Q: What does DFT-PBE give for the (010) surface of karrooite (MgTi2O5) (Cmcm) (9.8 Å film)?
A: The ionization potential (IP) is 7.60 eV.

Task: estimate the DFT-PBE result for WP2 (Cmc21).
Answer: lattice constant a 3.188 Å, length of lattice vector b 11.22 Å, c-axis length 5.008 Å, mass density 9.112 g cm⁻³, nearest-neighbor distance averaged over all atoms 2.282 Å and minimum interatomic distance 2.175 Å
In experiments on it, a = 3.164, c = 4.98 Å (orthorhombic Cmc2_1, powder X-ray diffraction, on the paper's own axes) and the density is 9.17 g/cm³ (MoP2 type).

Task: estimate the DFT (LDA) result for an ultrathin sheet of Bi1 Sb1 Se3 (R3m) (2 layers thick).
Answer: ionization potential (IP) 5.41 eV

Task: estimate the MACE-MPA-0 (machine-learned potential) result for Sn2SiGeO8 (Pmmm) (remark: doubtful: the cell and its end members may not have kept one structure).
Answer: ΔH_mix relative to SnGeO4 (Pmmm) and SnSiO4 (Pmmm) -2.977 meV per atom

Q: What does DFT-PBE give for Ag1 Al3(0 0 1) surface (C2/m) (film thickness 9.6 Å)?
A: The work function is 3.85 eV.

Task: estimate the PBE+D3(BJ) result for carbon dioxide(0001) surface (P3121) (film thickness 7.7 Å).
Answer: ionization potential (IP) 9.21 eV

Task: estimate the HSE06@PBE result for rock-salt lithium iodide(1 1 0) surface (film thickness 8.5 Å).
Answer: ionization potential (IP) 6.63 eV
Experimentally, LiI (Fm-3m) has an ionisation energy of 7.3 eV (photoemission threshold).

Q: What does DFT-PBE give for Ge1 Ni2 Si1(0 1 0) surface (Pmn21) (film thickness 5.3 Å)?
A: The density of electronic states g(E) within roughly 0.2 eV on either side of the Fermi level is 0.769 states/eV per atom.

Task: estimate the HSE06@PBE result for an ultrathin sheet of Mo1 S2 Se2 W1 (Pm) (2 layers thick) (remark: doubtful).
Answer: electron affinity (EA) 3.13 eV

Q: What does DFT-PBE give for BaSnHf2O6 (P4/mmm)?
A: The lattice constant a is 4.167 Å, the c-axis length is 8.330 Å, the mass density is 8.140 g cm⁻³, the nearest-neighbor distance averaged over all atoms is 2.249 Å and the mean interatomic distance between tin and its 12 nearest neighbouring atoms is 2.939 Å.

Q: What does DFT-PBEsol give for Cs1 F6 Na1 Rb1 Sc1 (F-43m)?
A: The volume per atom is 16.4 A^3/atom.

Q: What does DFT-r2SCAN give for Br5 Cl4 Cs3 Mg3 (P-1)?
A: The CBM effective mass is 0.41 m₀.

Task: estimate the PW91 result for Mo1 N2 Nb1(11-20) surface (P-6m2) (film thickness 7.3 Å).
Answer: work function 3.82 eV

Q: What does DFT-PBE give for Ge5 Si1(0 1 0) surface (Imm2) (d_slab = 6.0 Å, hydrogen termination)?
A: The slab thickness between the outermost non-H nuclei is 3.935 Å and the shortest distance between non-H atoms is 2.414 Å.

Q: What does WC give for Hg5 S1 Se4(11-20) surface (R3m) (film thickness 4.3 Å) (remark: doubtful: it includes the strain energy of another functional's geometry)?
A: The surface energy γ is 0.14 J m-2.

Task: estimate the HSE03 result for Br1 I1 K1 Rb1(1 1 0) surface (P4/mmm) (film thickness 3.5 Å).
Answer: calculated energy band gap 4.66 eV